Calculations on tetragonal P3S3O2 in I4/mmm with r2SCAN+D3(BJ) yield a mean atomic volume of 14.2 Å3/atom. With HISS, we obtain for BaSr2Hg4 in Immm a mean atomic volume of 33.8 Å3/atom. Calculations on orthorhombic Ba5ZnCd5 in Amm2 with DFT (PBEsol) yield a mean atomic volume of 33.4 Å3/atom. Calculations on monoclinic ordered Mg0.5Hg0.5S in Cm with hybrid DFT (HSE06) yield a mean atomic volume of 24.2 Å3/atom. With DFT (PBEsol), we obtain for hexagonal NaLuTe2 in P63/mmc a mean atomic volume of 30.2 Å3/atom. Calculations on hexagonal CoNiSn in P-62m with DFT (PBEsol) yield a mean atomic volume of 13.6 Å3/atom. Measurements on CoNiSn (P63/mmc) find a volume of 12.76 Å³/atom (diffraction). Calculations on tetragonal ScNbRuIn in P4mm (+0.8% uniaxial strain along [100]) with DFT (r2SCAN) yield a mean atomic volume of 18.8 Å3/atom. Calculations on tetragonal Dy2CuGa in P4/mmm (-2.25% uniaxial strain along [001]) with SevenNet-l3i5 (machine-learned potential) (remark: not the ground state) yield a mean atomic volume of 21.7 Å3/atom. Calculations on tetragonal Ni4FeAl5 in P4/mmm with DFT (r2SCAN) yield a mean atomic volume of 11.7 Å3/atom. With r2SCAN+SOC, we obtain for MgZrF6 in P4/mmm a mean atomic volume of 16.7 Å3/atom. With DFT (r2SCAN), we obtain for Li4Ba2SrCaP4 in C2/m (+0.75% uniaxial strain along [100]) a mean atomic volume of 23.1 Å3/atom. Calculations on tetragonal Nb5WCo4 in P4/mmm with DFT (PBEsol) yield a mean atomic volume of 14.3 Å3/atom. Calculations on CaOF in C2/m (+1.2% biaxial strain in the (001) plane) with DFT (PBEsol) yield a mean atomic volume of 13.0 Å3/atom. With DFT (r2SCAN), we obtain for Cu6ZnGa in P-6m2 a mean atomic volume of 12.0 Å3/atom. Calculations on hexagonal Hf6Sn2As in P-62m with DFT (r2SCAN) yield a mean atomic volume of 21.0 Å3/atom. With DFT (PBEsol), we obtain for rhombohedral PtNi2Al4 in R-3m a mean atomic volume of 15.0 Å3/atom.